First-principles data

According to PBEsol, ZnTi₂N (No. 166) has an elastic stiffness coefficient c13 of 102.2 GPa, an elastic stiffness coefficient c33 of 245.8 GPa, an elastic stiffness coefficient c44 of 69.74 GPa, a free-carrier plasma energy averaged over all directions of 3.918 eV, an ab-plane unscreened plasma frequency of 4.001 eV and a ħω_p,c of 3.748 eV.
According to r²SCAN+SOC, Co2FeSi (Fm-3m) (-3.6% uniaxial strain along [001], other dimensions held) has a net spin moment of 1.48 μB/atom. In the lab, unstrained Co2FeSi (L2_1, Fm-3m) shows a saturation moment per atom of 1.5 μB (5 K, bulk, prepared at 1000 C).
At the r2SCAN level, In₂BP₂Sb (No. 156) (remark: doubtful) shows a N(E) within ~0.2 eV of EF of 0.170 states/eV per atom.
At the PBEsol level, Ta₂Hf₂CN₂ (No. 44) (remark: without LO-TO splitting) shows an ω_max(Γ) of 639 cm-1.
At the MS-B86bl level, AlCu₂Ag (No. 123) shows a volume of 13.6 Å^3/atom.
At the OFR2 level, AlCuPtNi (No. 47) (remark: doubtful) shows an average Fermi velocity of 4.302 10⁵ m/s.
According to HSE06, Sr₂TeS (No. 123) has a calculated Eg of 2.76 eV.
According to PBEsol, InHg₂AgSe₄ (No. 121) has a minimum optical phonon frequency ω_min at the Γ point (imaginary modes negative) of 23.61 cm-1.
At the r2SCAN level, GaNi₄Nb (No. 12) (+2% (010) biaxial strain) shows a distance from nickel to the furthest atom in its first coordination sphere of 2.807 Å and a (010) out-of-plane strain of -2.935 %.
According to PET-OMAD-S+D3(BJ) (machine-learned potential), TiSiC₂ (No. 186) has a volume of 11.4 Å^3/atom.
At the r2SCAN level, Al₂Ti (No. 11) shows a volume of 16.0 Å^3/atom. As measured, Al2Ti (Cmmm) has a volume of 16.09 Å³/atom (diffraction).
At the PBEsol level, K₆B₂As₃P (No. 1) shows a formation enthalpy of -0.33 eV atom⁻¹.
According to PET-OMAD-S (machine-learned potential), In₂BP₃ (No. 119) (under uniaxial strain of -3% in the [001] direction) has a directionally averaged lattice thermal conductivity κL at 300 K of 12.96 W/m·K, a κL perpendicular to c at 300 K of 14.99 W/m·K and a lattice thermal conductivity (κxx + κyy + κzz)/3 at 300 K with one isotope per element of 13.04 W/m·K.
At the HISS level, AlInCu₂S₄ (No. 121) (uniaxially strained by -4.5% along [001], zero transverse strain) (remark: without LO-TO splitting) shows an ω_max(Γ) of 486 cm-1.
According to HISS, NbLa₂AsO₈ (No. 119) has a Voigt–Reuss–Hill shear modulus of 38.14 GPa, a Hill-averaged Young's modulus of 103.5 GPa, a max. Γ phonon freq. (computed cell) of 927.4 cm-1, a ΔH_mix relative to LaNbO₄ (I41/amd) and LaAsO₄ (I41/amd) of 1.248 meV/atom, a Voigt-Reuss-Hill Poisson ratio ν_VRH of 0.356 and an isotropic aggregate VP of 5.795 km s⁻¹.
At the MS0 level, PbGeSiN₄ (No. 74) (remark: doubtful: it includes the strain energy of another functional's geometry) shows a formation enthalpy of 0.37 eV atom⁻¹.